First-principles data

LaMnTiPb2 in I-4m2 was studied in MACE-MPA-0 (machine-learned potential) (remark: not the ground state), where its volume equals 25.4 Å³/atom. Within BEEF-vdW, Al2SiO in I-42d is found to have a volume of 15.9 Å³/atom. Within HSE06, HfMo6P4 in P-6m2 (under 3 GPa) is found to have a volume of 14.3 Å³/atom. InSeBr in P21/m was studied in PET-OMat-S+D3(BJ) (machine-learned potential), where its volume equals 27.9 Å³/atom. Ca3Au2Cd2Sb4 in P-3m1 was studied in MACE-MPA-0 (machine-learned potential), where its volume equals 27.4 Å³/atom. W2MoTe6 in P-6m2 was studied in LDA, where its volume equals 24.8 Å³/atom. Within r²SCAN, Ta5Al6 in Cmmm is found to have a volume of 16.4 Å³/atom. TiAl2 in I41/amd (under biaxial strain of +2% in the (001) plane) was studied in MEAM (force field), where its volume equals 16.8 Å³/atom. Experiment gives unstrained TiAl2 (Cmmm) a volume of 16.09 Å³/atom (diffraction). Within PBEsol, CoCuAgAl3 in I4/mmm is found to have a volume of 13.3 Å³/atom. C4F6 in R-3m (under 1.5 GPa) was studied in LDA, where its volume equals 11.1 Å³/atom. CuAlTe2 in I-42d was studied in r²SCAN, where its volume equals 27.4 Å³/atom. Within r²SCAN, MnP-type MoAs in Pnma (under uniaxial strain of +0.75% in the [010] direction) is found to have a volume of 16.3 Å³/atom. AgZnAlSe3 in Cc was studied in PET-OMAD-S (machine-learned potential), where its volume equals 23.5 Å³/atom. Within PBEsol, Mg2SiO4 in P-3m1 (-1.5% uniaxial strain along [1-100]) is found to have a volume of 10.4 Å³/atom. Experiment gives unstrained Mg2SiO4 (Pnma) a volume of 10.33 Å³/atom (298 K, diffraction). Within CHGNet 0.3.0 (machine-learned potential), Ag3Mg2F7 in I4/mmm (under 16 GPa) is found to have a volume of 11.3 Å³/atom. La3Zn2N3P2 in I4/mmm was studied in MACE-MPA-0 (machine-learned potential), where its volume equals 17.2 Å³/atom.